DFT results

MnRuP2 (space group P-6m2), at 3 GPa | PBEsol | a-axis length: 3.289 Å | unit-cell edge length c: 10.81 Å | crystal density: 7.146 g/cm³ | average nearest-neighbour interatomic distance: 2.309 Å | mean Ru-site bond distance (CN = 6): 2.376 Å
WC-type zirconium monotelluride, -0.75% biaxial strain in the (0001) plane | PBE | a-axis length: 3.757 Å | unit-cell edge length c: 3.905 Å | crystal density: 7.612 g/cm³ | average nearest-neighbour interatomic distance: 2.918 Å | minimum first-shell distance around Zr: 2.918 Å | largest Zr–ligand distance in the first coordination shell: 2.918 Å; vs experiment: unstrained ZrTe (P-6m2): a = 3.763, c = 3.862 Å (diffraction)
Zr2Ti2CoPt (space group No. 12), +1% biaxial strain in the (100) plane | PBEsol | a-axis length: 8.642 Å | lattice constant b: 5.354 Å | unit-cell edge length c: 5.326 Å | crystal density: 8.831 g/cm³ | average nearest-neighbour interatomic distance: 2.665 Å | minimum first-shell distance around Co: 2.542 Å
YCo3Pd2 (space group No. 182) | PBE | a-axis length: 4.842 Å | unit-cell edge length c: 8.968 Å
InGaS2 (space group P-6m2) | r²SCAN+D3(BJ) | a-axis length: 3.717 Å | unit-cell edge length c: 15.95 Å | crystal density: 4.327 g/cm³ | average nearest-neighbour interatomic distance: 2.427 Å
IrMn (space group No. 123), +3% uniaxial strain along [110] | LDA | a-axis length: 2.633 Å | unit-cell edge length c: 3.561 Å | crystal density: 16.64 g/cm³ | average nearest-neighbour interatomic distance: 2.549 Å | minimum first-shell distance around Mn: 2.549 Å | largest Mn–ligand distance in the first coordination shell: 2.633 Å; vs experiment: unstrained IrMn (P4/mmm): a = 2.726, c = 3.643 Å (diffraction)
NaSc2AuO4 (space group C2/m) | PBE (remark: doubtful) | a-axis length: 12.71 Å
HfNiB4 (space group No. 55) | PBE | a-axis length: 5.768 Å | lattice constant b: 11.19 Å | unit-cell edge length c: 3.268 Å
CrTi2HfN4 (space group Pmmm), +2% biaxial strain in the (001) plane | PBEsol | a-axis length: 3.086 Å | lattice constant b: 4.381 Å | unit-cell edge length c: 5.884 Å | crystal density: 7.979 g/cm³ | average nearest-neighbour interatomic distance: 2.105 Å | minimum first-shell distance around Ti: 2.076 Å
Ga2AlSb3 (space group No. 44), +2% uniaxial strain along [100] | PBE | a-axis length: 4.501 Å | lattice constant b: 13.19 Å | unit-cell edge length c: 6.147 Å | crystal density: 4.840 g/cm³ | average nearest-neighbour interatomic distance: 2.692 Å | minimum first-shell distance around Al: 2.699 Å
GaSbBr6, sheet | PBE | a-axis length: 6.937 Å | average nearest-neighbour interatomic distance: 2.616 Å | height difference Δz between the highest and lowest atoms: 3.072 Å | minimum first-shell distance around Br: 2.584 Å | largest Br–ligand distance in the first coordination shell: 2.841 Å
Ni6B2Pb5 (space group No. 189) | PBE | a-axis length: 6.747 Å | unit-cell edge length c: 5.495 Å
AlB5As6 (space group Amm2), at 0.5 GPa | PBE+D3(BJ) | a-axis length: 6.919 Å | lattice constant b: 3.453 Å | unit-cell edge length c: 18.34 Å | crystal density: 4.020 g/cm³ | average nearest-neighbour interatomic distance: 1.980 Å | minimum first-shell distance around As: 1.885 Å
alpha-SnSe (space group Pnma) | rVV10 | a-axis length: 11.86 Å | lattice constant b: 4.249 Å | unit-cell edge length c: 4.568 Å | crystal density: 5.705 g/cm³ | average nearest-neighbour interatomic distance: 2.817 Å; vs experiment: a = 11.497, b = 4.151, c = 4.452 Å (powder XRD, on the paper's own axes), density = 6.18 g/cm³ (theoretical (fully dense) density)
NaNdS2 (space group No. 166), +0.5% biaxial strain in the (0001) plane | PBE | a-axis length: 4.151 Å | unit-cell edge length c: 19.81 Å | crystal density: 3.899 g/cm³ | average nearest-neighbour interatomic distance: 2.873 Å | minimum first-shell distance around Nd: 2.833 Å | largest Nd–ligand distance in the first coordination shell: 2.833 Å; vs experiment: unstrained NaNdS2 (R-3m): a = 4.089, c = 20.024 Å (powder, diffraction)
ordered Zr0.25Ti0.75O2 (space group No. 10) | r²SCAN | a-axis length: 4.653 Å | lattice constant b: 3.041 Å | unit-cell edge length c: 9.328 Å | crystal density: 4.564 g/cm³ | average nearest-neighbour interatomic distance: 1.972 Å | interaxial angle β in the conventional cell: 90.21 °
NiCdO4 (space group No. 74), at 6 GPa | PBEsol | a-axis length: 5.132 Å | lattice constant b: 6.079 Å | unit-cell edge length c: 9.655 Å | crystal density: 5.185 g/cm³ | average nearest-neighbour interatomic distance: 1.735 Å | minimum first-shell distance around Ni: 1.829 Å
SnMoS4 (space group No. 187) | rVV10 | a-axis length: 3.436 Å | unit-cell edge length c: 12.17 Å | crystal density: 4.577 g/cm³ | average nearest-neighbour interatomic distance: 2.541 Å
Ba2SrTi3O9 (space group No. 38) | PBEsol | a-axis length: 3.940 Å | lattice constant b: 5.626 Å | unit-cell edge length c: 16.90 Å | crystal density: 5.760 g/cm³ | average nearest-neighbour interatomic distance: 2.068 Å
anatase TiO2 (space group I41/amd) | PBEsol | a-axis length: 3.773 Å | unit-cell edge length c: 9.565 Å | crystal density: 3.896 g/cm³ | average nearest-neighbour interatomic distance: 1.930 Å; vs experiment: a = 3.782, c = 9.502 Å (anatase, single crystal, diffraction), density = 3.9 g/cm³ (anatase)
CsPbI2Br (space group No. 123) | PBEsol | a-axis length: 6.277 Å | unit-cell edge length c: 5.835 Å | crystal density: 4.867 g/cm³ | average nearest-neighbour interatomic distance: 3.279 Å | minimum first-shell distance around Pb: 2.917 Å | largest Pb–ligand distance in the first coordination shell: 3.139 Å
ordered W0.5Mo0.5S2, isolated sheet | PBE | a-axis length: 3.186 Å | lattice constant b: 5.520 Å | average nearest-neighbour interatomic distance: 2.414 Å | height difference Δz between the highest and lowest atoms: 3.135 Å
ordered Cd0.2Hg0.2Zn0.6S (space group No. 160) | PBEsol | a-axis length: 3.910 Å | unit-cell edge length c: 48.66 Å | crystal density: 5.175 g/cm³ | average nearest-neighbour interatomic distance: 2.361 Å
AgAlSSe (space group No. 9), -1.5% biaxial strain in the (010) plane | PBE | a-axis length: 8.192 Å | lattice constant b: 8.449 Å | unit-cell edge length c: 6.650 Å | crystal density: 4.441 g/cm³ | average nearest-neighbour interatomic distance: 2.372 Å | minimum first-shell distance around Ag: 2.539 Å
ordered Mg0.125Cd0.875Se0.375Te0.625 (space group No. 8), -0.5% uniaxial strain along [010] | PBE | a-axis length: 14.91 Å | lattice constant b: 9.060 Å | unit-cell edge length c: 7.913 Å | crystal density: 5.238 g/cm³ | average nearest-neighbour interatomic distance: 2.745 Å | minimum first-shell distance around Mg: 2.663 Å
MgZn5O6 (space group P3m1), +1% uniaxial strain along [1-100] | r²SCAN | a-axis length: 3.268 Å | unit-cell edge length c: 15.55 Å | crystal density: 5.199 g/cm³ | average nearest-neighbour interatomic distance: 1.975 Å | minimum first-shell distance around O: 1.963 Å | largest O–ligand distance in the first coordination shell: 1.989 Å
diopside (calcium magnesium disilicate) (space group No. 15), -2% biaxial strain in the (001) plane | LDA | a-axis length: 9.481 Å | lattice constant b: 8.594 Å | unit-cell edge length c: 5.244 Å | crystal density: 3.484 g/cm³ | average nearest-neighbour interatomic distance: 1.714 Å | minimum first-shell distance around Ca: 2.283 Å; vs experiment: CaMgSi2O6 (C2/c): a = 9.747, b = 8.932, c = 5.249 Å (powder XRD, on the paper's own axes); unstrained CaMgSi2O6 (diopside, C2/c): density = 3.29 g/cm³ (typical natural mineral)
MnCo2GaC (space group P4/mmm) | PBE | a-axis length: 3.770 Å | unit-cell edge length c: 3.767 Å
B2 PdCu (space group No. 221) | r²SCAN | a-axis length: 2.984 Å | crystal density: 10.62 g/cm³ | average nearest-neighbour interatomic distance: 2.584 Å; vs experiment: a = 2.978 Å (polycrystal, X-ray diffraction)
Zr2TiPtSi4 (space group No. 6), +1% biaxial strain in the (100) plane | r²SCAN | a-axis length: 5.214 Å | lattice constant b: 3.846 Å | unit-cell edge length c: 6.564 Å | crystal density: 6.846 g/cm³ | average nearest-neighbour interatomic distance: 2.542 Å | minimum first-shell distance around Si: 2.432 Å
PdAuSn8 (space group No. 21), -3% biaxial strain in the (100) plane | r²SCAN | a-axis length: 6.709 Å | lattice constant b: 11.49 Å | unit-cell edge length c: 6.263 Å | crystal density: 8.621 g/cm³ | average nearest-neighbour interatomic distance: 2.802 Å | minimum first-shell distance around Pd: 2.789 Å
Ta2WCN2 (space group Amm2), +2.4% biaxial strain in the (100) plane | PBEsol | a-axis length: 2.832 Å | lattice constant b: 8.994 Å | unit-cell edge length c: 5.181 Å | crystal density: 14.74 g/cm³ | average nearest-neighbour interatomic distance: 2.222 Å | minimum first-shell distance around N: 2.229 Å